Calculated properties

compound & space group & system & functional & remark & result & experiment \\
\hline
PtS & P42/mmc & Bi substituting for Pt, 1 in 16 & r2SCAN & - & lattice parameter a 3.536 Å; unit-cell edge length c 6.175 Å; ⟨dNN⟩ (dopant site, 4-fold coordination) 2.681 Å; change in cell volume per atom 3.335 % & - \\
Ca2Ag & No. 62 & - & r2SCAN & - & lattice parameter a 6.201 Å; lattice constant b 4.394 Å; unit-cell edge length c 14.61 Å; crystallographic density Dx 3.138 g/cc; nearest-neighbor distance averaged over all atoms 3.010 Å; shortest nearest-neighbor distance 2.822 Å & - \\
Ni3Ti-type TiPd3 & - & - & PBEsol & - & lattice parameter a 5.471 Å; unit-cell edge length c 8.926 Å & a = 5.489, c = 8.964 Å \\
MgZr4Zn & No. 123 & hafnium-on-zirconium substitution (next to 4 Mg and 8 Zr), sublattice concentration 1/16 & PBEsol & - & lattice parameter a 3.024 Å; unit-cell edge length c 13.64 Å; ⟨dNN⟩ (dopant site, 12-fold coordination) 3.149 Å; change in cell volume per atom -0.066 % & - \\
triclinic CaGe2O5 & - & selenium-on-oxygen substitution (site 3 of 5), doped with 5% selenium & HSE06 & - & lattice parameter a 5.506 Å; lattice constant b 5.626 Å; unit-cell edge length c 6.954 Å; ⟨dNN⟩ (dopant site, 2-fold coordination) 2.351 Å; change in cell volume per atom 4.744 % & - \\
Ba2Pt6BGe & No. 166 & chlorine-on-boron substitution, sublattice concentration 1/4 & PBEsol & - & lattice parameter a 6.187 Å; unit-cell edge length c 17.82 Å; ⟨dNN⟩ (dopant site, 6-fold coordination) 2.602 Å; change in cell volume per atom 3.671 % & - \\
KB3H8 & No. 11 & aluminum-on-boron substitution (4-fold site), sublattice concentration 1/12 & HSE06 & - & lattice parameter a 5.285 Å; lattice constant b 8.026 Å; unit-cell edge length c 6.192 Å; ⟨dNN⟩ (dopant site, 2-fold coordination) 1.589 Å; change in cell volume per atom 6.344 % & - \\
RbAu2PSe4 & I222 & Ge substituting for P, 1 in 4 & r2SCAN & - & lattice parameter a 6.575 Å; lattice constant b 8.005 Å; unit-cell edge length c 8.859 Å; ⟨dNN⟩ (dopant site, 4-fold coordination) 2.379 Å; change in cell volume per atom -1.842 % & - \\
zinc-blende CdS & No. 216 & - & PBEsol & - & lattice parameter a 5.832 Å & a = 5.82 Å (zincblende, synthetic) \\
Hf3Ge2 & P4/mbm & Sb substituting for Ge, 1 in 12 & r2SCAN & - & lattice parameter a 7.151 Å; unit-cell edge length c 3.717 Å; ⟨dNN⟩ (dopant site, 9-fold coordination) 2.865 Å; change in cell volume per atom 1.380 % & - \\
RuCo7Si8 & No. 146 & - & r2SCAN & - & lattice parameter a 6.266 Å; unit-cell edge length c 15.37 Å & - \\
Mo2GaC MAX phase & No. 194 & sodium-on-molybdenum substitution, sublattice concentration 1/16 & r2SCAN & - & lattice parameter a 3.061 Å; unit-cell edge length c 13.17 Å; ⟨dNN⟩ (dopant site, 3-fold coordination) 2.304 Å; change in cell volume per atom 0.670 % & - \\
Al5S8 & No. 216 & carbon-on-sulfur substitution (3-fold site), sublattice concentration 1/32 & r2SCAN & - & lattice parameter a 10.03 Å; ⟨dNN⟩ (dopant site, 3-fold coordination) 1.821 Å; change in cell volume per atom 4.322 % & - \\
lanarkite-type Pb2MoO5 & - & tungsten-on-molybdenum substitution, doped with 25% tungsten & HSE06 & - & lattice parameter a 14.34 Å; lattice constant b 5.871 Å; unit-cell edge length c 7.460 Å; ⟨dNN⟩ (dopant site, 4-fold coordination) 1.773 Å; change in cell volume per atom 0.234 % & - \\
AgCu2TiS4 & No. 121 & selenium-on-sulfur substitution, sublattice concentration 1/16 & r2SCAN & - & lattice parameter a 5.427 Å; unit-cell edge length c 10.80 Å; ⟨dNN⟩ (dopant site, 4-fold coordination) 2.479 Å; change in cell volume per atom 0.849 % & - \\
TaAs & No. 109 & zirconium-on-tantalum substitution, sublattice concentration 1/18 & r2SCAN & - & lattice parameter a 3.449 Å; unit-cell edge length c 11.77 Å; ⟨dNN⟩ (dopant site, 6-fold coordination) 2.663 Å; change in cell volume per atom 0.780 % & - \\
Mn3Co2Pt3Ni4 & No. 99 & silver-on-nickel substitution (next to 4 Mn, 4 Ni and 4 Pt), doped with 25% silver & r2SCAN & - & lattice parameter a 3.920 Å; unit-cell edge length c 10.37 Å; ⟨dNN⟩ (dopant site, 12-fold coordination) 2.732 Å; change in cell volume per atom 4.159 % & - \\
Sr5IrSnN2 & No. 123 & - & r2SCAN & not the ground state & lattice parameter a 5.303 Å; unit-cell edge length c 8.949 Å & - \\
Sc8Se3S4 & No. 12 & - & r2SCAN & - & lattice parameter a 10.56 Å; lattice constant b 10.59 Å; unit-cell edge length c 7.462 Å & - \\
Pd6Ge2S & No. 189 & manganese-on-palladium substitution (4-fold site), doped with 8.33% manganese & PBEsol & - & lattice parameter a 6.729 Å; unit-cell edge length c 3.286 Å; ⟨dNN⟩ (dopant site, 4-fold coordination) 2.339 Å; change in cell volume per atom -0.854 % & - \\
TaWMo14 & P4/mmm & Nb substituting for Mo (site 3 of 5), 1 in 28 & r2SCAN & - & lattice parameter a 6.328 Å; unit-cell edge length c 6.328 Å; ⟨dNN⟩ (dopant site, 8-fold coordination) 2.755 Å; change in cell volume per atom 0.382 % & - \\
Al2S2Se & No. 12 & - & HSE06+D3 & - & lattice parameter a 20.05 Å; lattice constant b 3.558 Å; unit-cell edge length c 6.025 Å; crystallographic density Dx 3.051 g/cc; nearest-neighbor distance averaged over all atoms 2.286 Å; conventional unit cell angle β 93.25 degrees & - \\
RbLiO & No. 62 & - & HSE06 & - & lattice parameter a 6.526 Å; lattice constant b 3.497 Å; unit-cell edge length c 8.950 Å & a = 6.568, b = 3.518, c = 8.888 Å (diffraction, on the paper's own axes) \\
MgRh2NiN & P4/mmm & Ga substituting for Ni, 1 in 6 & PBEsol & - & lattice parameter a 3.956 Å; unit-cell edge length c 3.957 Å; ⟨dNN⟩ (dopant site, 2-fold coordination) 2.518 Å; change in cell volume per atom 1.835 % & - \\
MgLaCu2 & No. 194 & - & r2SCAN & - & lattice parameter a 4.538 Å; unit-cell edge length c 9.385 Å; crystallographic density Dx 5.760 g/cc; nearest-neighbor distance averaged over all atoms 2.730 Å; shortest nearest-neighbor distance 2.676 Å & a = 4.67, c = 8.873 Å (ZrPt2Al type) \\
ScNi2Cu4 & No. 139 & - & r2SCAN & - & lattice parameter a 6.099 Å; unit-cell edge length c 4.722 Å; crystallographic density Dx 7.875 g/cc; nearest-neighbor distance averaged over all atoms 2.416 Å; shortest nearest-neighbor distance 2.361 Å & - \\
infinite-layer SrCuO2 & P4/mmm & W substituting for Cu, 1 in 8 & r2SCAN & - & lattice parameter a 3.968 Å; unit-cell edge length c 3.439 Å; ⟨dNN⟩ (dopant site, 4-fold coordination) 1.875 Å; change in cell volume per atom 2.890 % & - \\
Fe2Pt2PdNi3 & No. 99 & - & PBEsol & - & lattice parameter a 3.747 Å; unit-cell edge length c 7.133 Å & - \\
MnIr7 & I4/mmm & V substituting for Mn, 1 in 4 & r2SCAN & - & lattice parameter a 5.423 Å; unit-cell edge length c 7.670 Å; ⟨dNN⟩ (dopant site, 12-fold coordination) 2.681 Å; change in cell volume per atom -0.071 % & - \\
HfAuAl & F-43m & Zn substituting for Al, 1 in 16 & r2SCAN & - & lattice parameter a 6.250 Å; ⟨dNN⟩ (dopant site, 4-fold coordination) 2.756 Å; change in cell volume per atom 0.015 % & - \\
Y3Sc2InN6 & Cm & Ti substituting for Y (site 2 of 3), 1 in 6 & r2SCAN & - & lattice parameter a 17.10 Å; lattice constant b 3.305 Å; unit-cell edge length c 5.754 Å; ⟨dNN⟩ (dopant site, 6-fold coordination) 2.227 Å; change in cell volume per atom -3.544 % & - \\
Ca4Ir & No. 141 & - & r2SCAN & - & lattice parameter a 9.034 Å; unit-cell edge length c 8.236 Å & - \\